Benchmark for Y3ReO8 (P21/c)

Volume
- calculated, r²SCAN: 12.06 Å³/atom
- expt.: 12.09 Å³/atom (diffraction)